Computed values

With HSE06, we obtain for Sn6H18F2N2Pd (C2/m, #12) (at 6 GPa) a calculated E_gap of 2.36 eV.
Calculations on Tl2RuCl2Br4 (C2/m, #12) with HSE06 yield a calculated E_gap of 1.06 eV.
With HSE06, we obtain for PdAgCu3 (C2/c, #15) a calculated E_gap of 0.00 eV.
Calculations on InAlPAs (Pmm2, #25) with TPSS yield a calculated E_gap of 1.13 eV.
Calculations on NiPtSi2 (Pmc21, #26) (constrained to the IrPtSi2 lattice) with rVV10 yield a calculated E_gap of 0.00 eV.
Calculations on lead metastannate (C2/m, #12) (+0.75% (001) biaxial strain) with HSE06 (remark: doubtful: the k-points may have missed a band edge, or a crossing of bands) yield a calculated E_gap of 3.06 eV. As measured, unstrained PbSnO3 (Fd-3m) has a band gap of 2.8 eV (powder, UV-vis diffuse reflectance).
With r²SCAN, we obtain for Sc4AgNi2Hg (R-3m, #166) a calculated E_gap of 0.00 eV.
With optB88-vdW, we obtain for KSbI4 (C2/m) a calculated E_gap of 1.51 eV.